Simulation summary

We ran r2SCAN+U on monoclinic O$_5$Rb$_2$Ti$_2$ [C2/c] and found that its calculated energy band gap is 3.59 eV. We ran PBE on monoclinic Br$_6$K$_2$Ti [P2$_1$/c] and found that its theoretical density is 3.22 g/cc, its decomposition energy ΔE$_d$ (compound minus competing phases) is 0 meV per atom and its cohesive energy E$_c$ is 3.18 eV atom⁻¹. When TlSe-type GaInTe$_2$ is calculated with r2SCAN+rVV10, the formation energy is -0.35 eV atom⁻¹. When tetragonal CrHO$_2$Sr [P4$_2$/mmc] is calculated with r2SCAN+rVV10, the calculated energy band gap is 0.73 eV. When orthorhombic Ag$_2$Se$_3$Ti [Cmm2] is calculated with HSE06+D3, the V/N is 20.3 Å3/atom. We ran r²SCAN on hexagonal HHf [P6$_3$/mmc] and found that its net magnetic moment μ is 0.00 μ_B/atom. We ran r²SCAN on LiMnF4 [P2/c] and found that its theoretical density is 3.58 g/cc, its decomposition energy ΔE$_d$ (compound minus competing phases) is 16 meV per atom and its cohesive energy E$_c$ is 4.35 eV atom⁻¹. We ran HSEsol on triclinic Al$_3$AsNa$_2$Te$_4$ [P1] and found that its calculated energy band gap is 2.54 eV. We ran r2SCAN+rVV10 on trigonal CaP$_2$Se$_6$V [P$\bar{3}$1c] (remark: the magnetic order is undecided) and found that its net magnetic moment μ is 0.00 μ_B/atom. We ran HSE06 on Cs2AgBiI6 [Fm-3m] and found that its calculated energy band gap is 1.38 eV. When monoclinic As$_2$Te$_3$ [P2$_1$/c] is calculated with HSE06, the calculated energy band gap is 1.10 eV. In experiments on it, the band gap is 1.0 eV. We ran DD-r2SCANH with spin-orbit coupling on tetragonal CuNaO [I4/mmm] and found that its calculated energy band gap is 3.33 eV. When cubic MnP [P2$_1$3] is calculated with PBE, the theoretical density is 6.29 g/cc, the decomposition energy ΔE$_d$ (compound minus competing phases) is 103 meV per atom and the cohesive energy E$_c$ is 4.21 eV atom⁻¹. As measured, MnP (Pnma) has a density of 5.706 g/cm³ (X-ray). We ran r²SCAN on cubic AgCs$_4$H$_3$ [Pm$\bar{3}$m] and found that its V/N is 40.2 Å3/atom. We ran HSE06 on monoclinic Hf$_2$Mg$_3$S$_8$Ta$_2$ [Cm] and found that its calculated E$_g$ (direct) is 1.02 eV. When orthorhombic Ba$_4$Bi$_4$CaHg [I222] is calculated with PBEsol, the V/N is 39.8 Å3/atom. We ran r²SCAN on trigonal B$_2$LiO$_6$Sb [P$\bar{3}$1c] and found that its net magnetic moment μ is 0.00 μ_B/atom. When tetragonal Co$_2$Ge$_2$Zr [I4/mmm] is calculated with r²SCAN, the theoretical density is 8.19 g/cc and the cohesive energy E$_c$ is 4.99 eV atom⁻¹. We ran r²SCAN on Np2Tc3Si4 [P21/c] and found that its calculated energy band gap is 0.00 eV. When rhombohedral Cl$_3$Po$_6$Rh [R$\bar{3}$c] is calculated with r2SCAN+rVV10, the V/N is 31.3 Å3/atom. When orthorhombic As$_3$Ba$_2$Mn$_2$Sb [Imm2] is calculated with r2SCAN+rVV10, the formation energy is -0.97 eV atom⁻¹. When Nb9Cu [R-3m] is calculated with r²SCAN, the formation energy is 0.07 eV atom⁻¹. When 3R-CS$_2$Ta$_2$ [R$\bar{3}$m] is calculated with r2SCAN+rVV10, the theoretical density is 9.19 g/cc, the cohesive energy E$_c$ is 7.15 eV atom⁻¹ and the electronic density of states at the Fermi level N(E$_F$) is 0.13 per eV per atom. We ran r²SCAN on Sr2PdGe2O7 [Cmcm] and found that its theoretical density is 4.71 g/cc, its decomposition energy ΔE$_d$ (compound minus competing phases) is 56 meV per atom and its cohesive energy E$_c$ is 5.09 eV atom⁻¹. When hexagonal Ni$_3$Ti$_3$V [P$\bar{6}$m2] is calculated with r²SCAN, the maximum atomic magnetic moment μ$_{max}$ is 1.72 μB, the spontaneous magnetization is 0.00 T, the absolute value of the spin polarization at E$_F$ is 0.0 % and the lowest energy among non-FM spin configurations, referenced to FM is -93 meV per magnetic atom. We ran r2SCAN+rVV10 on hexagonal LaPtSb [P6$_3$mc] and found that its V/N is 25.1 Å3/atom. We ran PBE on rhombohedral Al$_2$CeO$_6$Pr [R32] (remark: 4f moments left out) and found that its net magnetic moment μ is 0.10 μ_B/atom. When Be2VN3 [P-3m1] is calculated with r2SCAN+rVV10, the formation energy is -1.02 eV atom⁻¹. We ran r2SCAN+D4 on N2H8S2O5 [P1] and found that its net magnetic moment μ is 0.00 μ_B/atom. When MgCo4F10 [C2] (element: Co) is calculated with PBEsol+U+V, the mean Hubbard parameter U from linear-response calculations is 6.89 eV, the average intersite interaction V with the ligands from linear-response theory is 0.95 eV and the d character of the VBM (PBEsol+U+V) is 48 %. When tetragonal Te$_2$TiZr$_2$ [I4/mmm] is calculated with r2SCAN+D4, the net magnetic moment μ is 0.00 μ_B/atom. When orthorhombic AgSr [Pnma] is calculated with r²SCAN, the V/N is 31.6 Å3/atom. In experiments on AgSr (Pnma), the volume is 31.64 Å³/atom (diffraction).